{"compound": "tetragonal SrRhFeB2", "space_group": "No. 119", "method": "r2SCAN", "remark": "doubtful: a missing or small moment may come from starting with too little spin, or none", "volume per atom [Å³/atom]": 15.3}
{"compound": "cubic TiS2", "space_group": "Fd-3m", "method": "GFN1-xTB (tight binding)", "volume per atom [Å³/atom]": 18.8, "measured": "TiS2 (C2/m): volume 39.12 Å³/atom (diffraction)"}
{"compound": "Ta2GaC MAX phase", "system": "+2.4% equibiaxial strain in (0001)", "method": "HISS+SOC", "volume per atom [Å³/atom]": 14.3}
{"compound": "monoclinic NaLiLaYTe4", "space_group": "No. 10", "method": "PET-MAD-S 1.6 (machine-learned potential)", "volume per atom [Å³/atom]": 31.5}
{"compound": "monoclinic Ga4N2PSb", "space_group": "No. 8", "method": "SevenNet-l3i5 (machine-learned potential)", "volume per atom [Å³/atom]": 19.7}
{"compound": "rhombohedral Mg4HgS2Se3", "space_group": "No. 160", "method": "PBEsol", "volume per atom [Å³/atom]": 25.2}
{"compound": "Ta4Cr", "space_group": "R-3m", "method": "r2SCAN", "volume per atom [Å³/atom]": 16.7}
{"compound": "half-Heusler ScPtSb", "system": "-3% equibiaxial strain in (110)", "method": "PBEsol", "volume per atom [Å³/atom]": 20.2}
{"compound": "monoclinic YSc3Al4Ge4", "space_group": "No. 8", "method": "N12", "volume per atom [Å³/atom]": 17.9}
{"compound": "BiPSe2I2", "space_group": "Pm", "method": "r2SCAN+D3(BJ)", "volume per atom [Å³/atom]": 32.7}
{"compound": "rhombohedral RbAu3Si", "space_group": "No. 160", "method": "HISS", "volume per atom [Å³/atom]": 23.4}
{"compound": "tetragonal Mg5ZnO6", "space_group": "No. 123", "system": "+1% equibiaxial strain in (001)", "method": "PBEsol", "volume per atom [Å³/atom]": 9.5}
{"compound": "cubic HfTiMo2", "space_group": "No. 225", "method": "PBEsol", "volume per atom [Å³/atom]": 16.5}
{"compound": "monoclinic PbGe2Te3", "space_group": "No. 8", "system": "+1% equibiaxial strain in (001)", "method": "PBEsol", "volume per atom [Å³/atom]": 29.1}
{"compound": "trigonal Hg3S2Te", "space_group": "No. 156", "method": "r2SCAN", "volume per atom [Å³/atom]": 29.0}
{"compound": "orthorhombic CBrN", "space_group": "No. 59", "system": "pressurized to 6 GPa", "method": "rVV10", "volume per atom [Å³/atom]": 16.6}
{"compound": "tetragonal Mg2CdO3", "space_group": "No. 129", "method": "r2SCAN", "volume per atom [Å³/atom]": 10.8}
{"compound": "monoclinic KLiMgTe2", "space_group": "No. 8", "method": "r2SCAN", "volume per atom [Å³/atom]": 31.6}
{"compound": "Sc2RuIn", "space_group": "P4/mmm", "system": "at 6 GPa", "method": "PBEsol", "volume per atom [Å³/atom]": 17.9, "measured": "Sc2RuIn (P4/mmm) at ambient pressure: volume 19.23 Å³/atom (293 K, diffraction)"}
{"compound": "orthorhombic TiNbWRu", "space_group": "No. 47", "method": "TM", "volume per atom [Å³/atom]": 15.6}
{"compound": "trigonal ZrFe5O3", "space_group": "No. 157", "method": "PBEsol", "volume per atom [Å³/atom]": 10.9}
{"compound": "trigonal Mg2Ir3Sb", "space_group": "No. 164", "method": "PBEsol", "volume per atom [Å³/atom]": 15.3}
{"compound": "orthorhombic PbCd2S3", "space_group": "No. 44", "system": "+1.5% uniaxial deformation along [001]", "method": "MACE-MPA-0 (machine-learned potential)", "volume per atom [Å³/atom]": 29.3}
{"compound": "Mg2Pb3S3Se2", "space_group": "R-3m", "system": "-1% biaxial strain in the (10-10) plane", "method": "r2SCAN", "volume per atom [Å³/atom]": 23.9}
{"compound": "hexagonal YSF (yttrium fluorosulfide)", "space_group": "No. 187", "method": "LAK", "volume per atom [Å³/atom]": 17.3, "measured": "YSF (P63/mmc): volume 19.75 Å³/atom (diffraction)"}
{"compound": "Ra3Sr3S2O4", "space_group": "P-1", "method": "PBEsol", "volume per atom [Å³/atom]": 23.7}
{"compound": "cubic LiTiRhGe", "space_group": "No. 216", "method": "MS2", "volume per atom [Å³/atom]": 13.6}
{"compound": "orthorhombic LaYPtGe", "space_group": "No. 38", "method": "PET-MAD-S 1.6 (machine-learned potential)", "volume per atom [Å³/atom]": 24.5}
{"compound": "WMo2Se2Te4", "space_group": "P3m1", "method": "r2SCAN+rVV10+SOC", "volume per atom [Å³/atom]": 24.6}
{"compound": "Rb2V2Br3Cl3", "space_group": "Pm", "method": "HSE03", "remark": "not the ground state", "volume per atom [Å³/atom]": 29.9}
{"compound": "tetragonal BaIn2Ga2", "space_group": "No. 139", "system": "+3.6% equibiaxial strain in (110)", "method": "r2SCAN", "volume per atom [Å³/atom]": 27.2}
{"compound": "rhombohedral MgCd2WO6", "space_group": "No. 146", "system": "pressurized to 7.5 GPa", "method": "OFR2", "volume per atom [Å³/atom]": 11.1}